DFT results

## Cl6 K1 Li1 Sn2 (P1)
HSE06 results
calculated band gap: 4.0 eV

## LuHS (P-6m2)
r2SCAN shifted to the HSE06 gap results
refractive index at 589 nm (across c): 2.82
refractive index at 589 nm (along c): 2.77

## Al1 Au2 Pd3 (Cmmm)
r2SCAN results
bulk modulus: 167 GPa

## Cl6 Mg1 Na1 Sb1 (P-31c)
r2SCAN+rVV10 results
field gradient Vzz (Cl): -8.93 ×10²¹ V/m²
field gradient's asymmetry (Cl): 0.96
quadrupole coupling size (Cl): 17.6 MHz
highest NQR line (Cl): 10.1 MHz

## Mg1 Ra2 Sb2 (Ibam)
r2SCAN+rVV10 results
calculated least direct gap: 1.01 eV
calculated band gap with spin-orbit coupling: 0.98 eV

## CmBr3·6H2O (P2/c)
r2SCAN+rVV10 results
other spins edge below the valence band top: 0.15 eV
other spins edge above the conduction band bottom: 0.50 eV

## Eu3Ta2N6 (I4/mmm)
r2SCAN results
mean interband ε2 from 800 to 2500 nm: 4.1

## Ag1 Mg8 Sc2 (P4/mmm)
r2SCAN results
interband ε2 (0.5 eV): 87
interband ε2 (0.75 eV): 53
interband ε2 (1 eV): 34
interband ε2 (1.25 eV): 28
interband ε2 (1.5 eV): 21
interband ε2 (2 eV): 16

## Cr5 Mo11 (Pm)
r2SCAN results
plasma frequency: 3.70 eV
rms Fermi velocity: 4.65 ×10⁵ m/s
resistivity times mean free path: 18.2 ×10⁻¹⁶ Ω m²
lowest plasma frequency: 3.68 eV
highest plasma frequency: 3.72 eV
resistivity times mean free path along best axis: 18.0 ×10⁻¹⁶ Ω m²

## Ca2 Cl8 Na1 Sb1 (P2/m)
r2SCAN+rVV10 results
energy of formation: -2.1 eV/atom

## LaY2Pd2Al7 (R-3m)
r2SCAN results
absorption of a small sphere in water (400 to 700 nm): 14 μm²/μm³
absorption of a small sphere in water (700 to 1350 nm): 6.9 μm²/μm³

## Li1 S2 (P2_1/c)
r2SCAN shifted to the HSE06 gap results
refractive index at 589 nm (at 31° from c): 2.18
refractive index at 589 nm (along b): 2.54
refractive index at 589 nm (at 36° from a): 2.55

## YbCo2Si2 (I4/mmm)
r2SCAN results
energy of formation: -0.7 eV/atom

## La1 Na1 O12 Sr2 Ti4 (P-42m)
r2SCAN results
electrons per atom (filled shells, O 2p): 5.0
band centre from the valence band top (filled shells, O 2p): -2.32 eV

## Ba3CoSb2O9 (P63/mmc)
r2SCAN+U results
net moment: 0.0 μB/atom
experiment: saturation moment per atom 0.1293 μB (single crystal, in a saturating field, along c, 1.3 K, pulsed-field magnetization above the 32.8 T saturation field)

## Sc2Se3 (R-3)
r2SCAN shifted to the HSE06 gap results
calculated onset above band gap: 0.36 eV
onset of direct absorption at 10 per μm: 2.55 eV
direct absorption at 589 nm: 0.28 per μm
efficiency of an ideal solar cell 0.5 μm thick by direct absorption: 15.8 %

## Ba1 Ga1 (R-3m)
r2SCAN+rVV10 results
width of hyperbolic range: 0.00 eV
mean interband ε2 from 800 to 2500 nm: 21

## Br1 Cl3 Rb4 (Cmmm)
r2SCAN+rVV10 shifted to the HSE06 gap results
onset of direct absorption at 1 per μm: 5.98 eV
calculated onset above band gap: 0.09 eV
onset of direct absorption at 10 per μm: 6.87 eV
direct absorption at 589 nm: 0.00 per μm
efficiency of an ideal solar cell 0.5 μm thick by direct absorption: 0.0 %

## C14H28Al4B2Br14N4 (P-1)
r2SCAN+rVV10 shifted to the HSE06 gap results
refractive index at 589 nm (at 44° from b): 1.69
refractive index at 589 nm (at 46° from a): 1.77
refractive index at 589 nm (at 40° from c): 1.88

## Bi2 Cs5 Rb1 (P-6m2)
r2SCAN+rVV10 shifted to the HSE06 gap results
refractive index at long wavelengths: 2.77
electronic permittivity: 7.68
refractive index at 589 nm: 2.75
birefringence at long wavelengths: 0.127
birefringence at 589 nm: 0.201
onset of direct absorption at 1 per μm: 0.66 eV

## TlAlTe2 (I4/mcm)
r2SCAN+rVV10 shifted to the HSE06 gap results
refractive index at long wavelengths: 3.14
electronic permittivity: 9.84
refractive index at 589 nm: 3.76
birefringence at long wavelengths: 0.060
birefringence at 589 nm: 0.082
onset of direct absorption at 1 per μm: 1.54 eV

## Ir2 Ni1 Zr1 (P4/mmm)
r2SCAN results
calculated band gap: 0.0 eV

## SnTe2 (I4/mmm)
r2SCAN+rVV10 results
plasma frequency: 4.54 eV
rms Fermi velocity: 6.50 ×10⁵ m/s
resistivity times mean free path: 19.2 ×10⁻¹⁶ Ω m²
lowest plasma frequency: 0.74 eV
highest plasma frequency: 5.54 eV
resistivity times mean free path along best axis: 13.0 ×10⁻¹⁶ Ω m²

## Al5 Cu1 Rh4 (P4/mmm)
r2SCAN results
colour CIELAB (L*): 77
colour CIELAB (a*): 0.00
colour CIELAB (b*): 8
colour CIELAB (C*): 8

## Cu7 La8 O19 (C2/c)
r2SCAN results
shear modulus: 62.9 GPa
Young's modulus: 165 GPa
Poisson ratio: 0.31
density: 6.97 g/cm³
hydrostatic bulk modulus: 146 GPa
universal anisotropy index: 0.14

## C10H10Br2CdN2S2 (Fdd2)
r2SCAN+rVV10 shifted to the HSE06 gap results
onset of direct absorption at 1 per μm: 3.62 eV
calculated onset above band gap: 0.07 eV
onset of direct absorption at 10 per μm: 3.70 eV
direct absorption at 589 nm: 0.00 per μm
efficiency of an ideal solar cell 0.5 μm thick by direct absorption: 0.8 %

## SrMgAg2Zn2 (P-3m1)
r2SCAN results
mean Bader charge (Sr): 1.40 e
mean Bader charge (Mg): 1.54 e
mean Bader charge (Ag): -1.07 e
mean Bader charge (Zn): -0.40 e

## In1 La1 (Cmcm)
r2SCAN results
energy of formation: -0.6 eV/atom

## Au1 Cs1 Se1 (Cmcm)
r2SCAN+rVV10 results
elastic constant (C11): 43.5 GPa
elastic constant (C12): 1.5 GPa
elastic constant (C13): -0.4 GPa
elastic constant (C22): 42.0 GPa
elastic constant (C23): 22.0 GPa
elastic constant (C33): 29.9 GPa

## Al4 Ba1 O7 (Pnma)
r2SCAN results
energy of formation: -3.3 eV/atom

## Ba1 Np1 O6 Pt1 (P312)
r2SCAN results
energy above hull: 72 meV/atom
cohesive energy: 5.56 eV/atom
density: 7.51 g/cm³
formation energy with spin-orbit coupling: -2.369 eV/atom

## Ac1 F1 Se1 (P6_3/mmc)
r2SCAN results
energy of formation: -3.4 eV/atom